{"formula": "tetragonal Nb4TiMo3", "sg": "P4/mmm", "xc": "PET-MAD-S 1.6 (machine-learned potential)", "volume per atom [Å³/atom]": 17}
{"formula": "rhombohedral In4NP2As", "sg": "R3m", "case": "at 6 gigapascals", "xc": "HSE06", "volume per atom [Å³/atom]": 22}
{"formula": "trigonal Ca3N2", "sg": "P-3m1", "case": "-2.4% (10-10) biaxial strain", "xc": "TPSSh", "volume per atom [Å³/atom]": 17}
{"formula": "orthorhombic Li2Ga", "sg": "Cmcm", "case": "-1% strain applied along the [010] axis", "xc": "HSE06", "volume per atom [Å³/atom]": 15, "lab value": "unstrained Li2Ga (Cmcm): volume = 15.83 Å³/atom (diffraction)"}
{"formula": "Ga2NSb", "sg": "Pmc21", "case": "at 2 GPa", "xc": "SOGGA", "volume per atom [Å³/atom]": 18}
{"formula": "trigonal Cu2AuSn2", "sg": "P3m1", "case": "at 3 gigapascals", "xc": "PBEsol", "volume per atom [Å³/atom]": 18}
{"formula": "hexagonal TiS2", "sg": "P6_3mc", "xc": "LDA", "volume per atom [Å³/atom]": 18, "lab value": "TiS2 (C2/m): volume = 39.12 Å³/atom (diffraction)"}
{"formula": "zinc-blende GaP", "xc": "PET-OMat-S+D3(BJ) (machine-learned potential)", "volume per atom [Å³/atom]": 20, "lab value": "volume = 20.24 Å³/atom (diffraction)"}
{"formula": "Cu2Ga2S3Te", "sg": "P3m1", "xc": "HSE06+D3(BJ)", "volume per atom [Å³/atom]": 20}
{"formula": "cubic Cs2CdZnF6", "sg": "Fm-3m", "xc": "r2SCAN", "volume per atom [Å³/atom]": 16}
{"formula": "trigonal PdAg2Br6", "sg": "P-31m", "xc": "vdW-DF3-opt1", "volume per atom [Å³/atom]": 25}
{"formula": "tetragonal Mn4RhAu3", "sg": "I4/mmm", "xc": "PBEsol", "remark": "not the ground state", "volume per atom [Å³/atom]": 15}
{"formula": "trigonal Hf2SnPtS8", "sg": "P3m1", "xc": "rVV10", "volume per atom [Å³/atom]": 22}
{"formula": "orthorhombic TiCuZnAl", "sg": "Pmmm", "xc": "PET-OMAD-S (machine-learned potential)", "volume per atom [Å³/atom]": 14}
{"formula": "orthorhombic Pt5Pb", "sg": "Cmmm", "xc": "GAM", "volume per atom [Å³/atom]": 17}
{"formula": "rhombohedral K3Ag3P2", "sg": "R-3m", "xc": "PBEsol", "volume per atom [Å³/atom]": 26}
{"formula": "rhombohedral Bi2Sc2AlN5", "sg": "R3m", "xc": "PET-OMat-S (machine-learned potential)", "volume per atom [Å³/atom]": 13}
{"formula": "cubic Co3RhSi8", "sg": "Pm-3m", "xc": "PBEsol", "volume per atom [Å³/atom]": 13}
{"formula": "3R-CuInO2", "case": "+1.5% strain applied along the [11-20] axis", "xc": "AM05", "volume per atom [Å³/atom]": 14, "lab value": "unstrained CuInO2 (R-3m): volume = 13.60 Å³/atom (diffraction)"}
{"formula": "monoclinic CuGe2Sb2As", "sg": "Cm", "xc": "PET-OMat-S (machine-learned potential)", "volume per atom [Å³/atom]": 27}
{"formula": "stannite Cu2CdSiTe4", "sg": "I-42m", "case": "+1.5% biaxial strain in the (001) plane", "xc": "PBEsol", "volume per atom [Å³/atom]": 28}
{"formula": "tetragonal Ti4TaRh3", "sg": "P4/mmm", "xc": "SG4", "volume per atom [Å³/atom]": 15}
{"formula": "tetragonal Cd4HgS4Te", "sg": "I-4m2", "xc": "r2SCAN+D3(BJ)-ATM", "volume per atom [Å³/atom]": 27}
{"formula": "tetragonal LiBaSb", "sg": "P4/nmm", "xc": "PBEsol", "volume per atom [Å³/atom]": 30, "lab value": "LiBaSb (P63/mmc): volume = 31.22 Å³/atom (293 K, diffraction)"}